Q: What does HSE06 give for the (100) face of BaMgAuGa2 in No. 44 (d_slab = 6.7 Å) (remark: doubtful)?
A: The density of states within about 0.2 eV of the Fermi level is 0.478 states/eV per atom.

Q: What does TM give for TbIr2Ge2 in No. 129?
A: The density of states within about 0.2 eV of the Fermi level is 0.809 states/eV per atom, the spin polarisation near the Fermi level is -37.70 % and the largest spin moment on one atom is 5.739 μB.

Task: estimate the r2SCAN result for Mn3Ga2Al in Cmmm.
Answer: density of states within about 0.2 eV of the Fermi level 0.458 states/eV per atom, spin polarisation near the Fermi level -32.69 % and largest spin moment on one atom 3.016 μB

Task: estimate the HSE06 result for PrAgSb2 in No. 129.
Answer: density of states within about 0.2 eV of the Fermi level 0.844 states/eV per atom, spin polarisation near the Fermi level 71.78 % and largest spin moment on one atom 2.201 μB
When it is measured, the ordered moment is 2.95 μB (for Pr, 1.4 K, neutron powder diffraction).

Q: What does BEEF-vdW give for the (001) face of ScCu2Si in No. 63 (d_slab = 12.6 Å)?
A: The density of states within about 0.2 eV of the Fermi level is 0.322 states/eV per atom.

Q: What does r2SCAN give for the (001) face of Y5SnS4 in No. 87 (d_slab = 11.2 Å)?
A: The density of states within about 0.2 eV of the Fermi level is 0.309 states/eV per atom.

Task: estimate the LDA result for the (11-20) face of IrAg2CuAl4 in No. 156 (d_slab = 10.5 Å) (remark: doubtful: the cells may differ in a second way, such as a distortion that only some of them made, so their differences needn't come from the stated change).
Answer: density of states within about 0.2 eV of the Fermi level 0.349 states/eV per atom

Task: estimate the r2SCAN result for the (100) surface of triclinic IrTe2 in P-1 (9.1 Å film).
Answer: density of states within about 0.2 eV of the Fermi level 0.395 states/eV per atom

Q: What does r2SCAN give for the (001) face of Ti2Pd5 in No. 15 (d_slab = 7.1 Å)?
A: The density of states within about 0.2 eV of the Fermi level is 0.690 states/eV per atom.

Task: estimate the r2SCAN result for SrFe2NAs in Cmcm.
Answer: density of states within about 0.2 eV of the Fermi level 0.652 states/eV per atom, shear modulus (Hill average) 82.12 GPa, Young's modulus (Hill average) 206.0 GPa, Poisson's ratio (Hill average) 0.254, longitudinal speed of sound in a polycrystal 6.061 km/s and transverse speed of sound in a polycrystal 3.480 km/s

Q: What does r2SCAN+SOC give for YAu2 in No. 139?
A: The density of states within about 0.2 eV of the Fermi level is 0.353 states/eV per atom and the mean Fermi velocity is 6.558 10⁵ m/s.

Task: estimate the BEEF-vdW result for the (110) face of Zr4ZnIn in No. 12 (d_slab = 14.5 Å).
Answer: density of states within about 0.2 eV of the Fermi level 0.790 states/eV per atom

Q: What does PBEsol give for the (100) face of MnNi4Ge in No. 12 (d_slab = 7.5 Å)?
A: The density of states within about 0.2 eV of the Fermi level is 0.915 states/eV per atom, the spin polarisation near the Fermi level is 2.40 % and the largest spin moment on one atom is 2.934 μB.

Q: What does rev-vdW-DF2 give for Ta4Pd in Fmmm?
A: The density of states within about 0.2 eV of the Fermi level is 1.033 states/eV per atom.

Q: What does PBEsol give for the (100) surface of Ti3MoIr2 in Cmmm (6.5 Å film)?
A: The density of states within about 0.2 eV of the Fermi level is 0.884 states/eV per atom.

Task: estimate the TM result for the (100) surface of HfRuNiSi2 in I-4m2 (3.8 Å film).
Answer: density of states within about 0.2 eV of the Fermi level 0.428 states/eV per atom

Task: estimate the PBEsol result for V7Cr in No. 139.
Answer: density of states within about 0.2 eV of the Fermi level 1.566 states/eV per atom

Q: What does PBEsol give for the (11-20) surface of CaAuAs in P-6m2 (15.2 Å film)?
A: The density of states within about 0.2 eV of the Fermi level is 0.290 states/eV per atom.

Q: What does HSEsol give for the (100) surface of TiNb7 in I4/mmm (6.9 Å film)?
A: The density of states within about 0.2 eV of the Fermi level is 0.982 states/eV per atom.

Q: What does r2SCAN give for the (101) surface of Ru4CuAl5 in P4/mmm (11.8 Å film)?
A: The density of states within about 0.2 eV of the Fermi level is 0.582 states/eV per atom.

Task: estimate the mBEEF result for magnesium silicide in No. 129.
Answer: density of states within about 0.2 eV of the Fermi level 0.246 states/eV per atom

Task: estimate the r2SCAN result for a (110) film of Ti3Te4 (film thickness ~7 Å).
Answer: density of states within about 0.2 eV of the Fermi level 0.802 states/eV per atom

Q: What does r2SCAN give for the (010) surface of Pd4Ni2Ge2Si in Amm2 (10.9 Å film)?
A: The density of states within about 0.2 eV of the Fermi level is 0.372 states/eV per atom.

Task: estimate the r2SCAN result for the (110) face of Ti4NbRu5 in No. 123 (d_slab = 4.3 Å).
Answer: density of states within about 0.2 eV of the Fermi level 0.649 states/eV per atom

Task: estimate the HSE06 result for V4W5 in No. 12.
Answer: density of states within about 0.2 eV of the Fermi level 0.584 states/eV per atom

Q: What does optB86b-vdW+SOC give for NpAsTe in No. 129?
A: The density of states within about 0.2 eV of the Fermi level is 1.872 states/eV per atom, the largest spin moment on one atom is 3.135 μB and the largest orbital moment on one atom, in size is 3.515 μB.

Task: estimate the r2SCAN result for a (100) film of LaIrGeN (about 10 Å thick (on the ordered crystal's own axes), with Co for the outermost Ir).
Answer: density of states within about 0.2 eV of the Fermi level 0.368 states/eV per atom, spin polarisation near the Fermi level -16.15 % and largest spin moment on one atom 1.178 μB

Task: estimate the HISS+SOC result for a (11-20) film of MgIr2Zn6 (t_film ≈ 7 Å, surface ∥ parent {10-10}_hex, In replacing the outermost Zn).
Answer: density of states within about 0.2 eV of the Fermi level 0.268 states/eV per atom

Task: estimate the vdW-DF3-opt1 result for Ta4Mo3 in C2/m.
Answer: density of states within about 0.2 eV of the Fermi level 0.692 states/eV per atom

Task: estimate the r2SCAN result for the (110) face of Y5PtZn4 in No. 123 (d_slab = 7.5 Å).
Answer: density of states within about 0.2 eV of the Fermi level 0.887 states/eV per atom

Q: What does HSE06+D3(BJ) give for a sheet of NbWS2Se2 in No. 12 (2 ML)?
A: The density of states within about 0.2 eV of the Fermi level is 0.343 states/eV per atom.

Q: What does r2SCAN give for Ta2AuAl in No. 123?
A: The density of states within about 0.2 eV of the Fermi level is 0.506 states/eV per atom and the mean Fermi velocity is 4.219 10⁵ m/s.